ordered CrSe0.5Te0.5 [Amm2, orthorhombic], (100) biaxial strain, ε_∥ = -2.25%, ε_⊥ = 0 by PBEsol → magnetization M 0.00 μB per atom
FeCo3Si4 [R3, rhombohedral] by PBEsol → magnetization M 0.11 μB per atom
ReSnSe4 [P2/m, monoclinic] by LDA (remark: doubtful) → magnetization M 0.07 μB per atom
Ru2PbSrO6 [Pmma, orthorhombic], ordered Pmma structure with 33% unlike-atom pairs by r2SCAN+rVV10 → magnetization M 0.40 μB per atom
FeLiF3 [Cmc21, orthorhombic], under biaxial strain of +1.2% in the (001) plane by PBEsol → magnetization M 0.00 μB per atom
NiPdCoFe [Pmmm, orthorhombic], uniaxial strain ε = -3% along [010] by r2SCAN → magnetization M 1.45 μB per atom [observed: unstrained Fe0.25Co0.25Ni0.25Pd0.25 (alloy, Fm-3m): saturation moment per atom 1.458 μB (50 K, isothermal magnetization curve)]
siderite (FeCO3), magnetic ordering: ferromagnetic by r2SCAN → magnetization M 0.80 μB per atom
ErCsSe4 [P4/nbm, tetragonal], uniaxial strain ε = +0.8% along [001] by PBEsol (remark: not the ground state) → magnetization M 0.45 μB per atom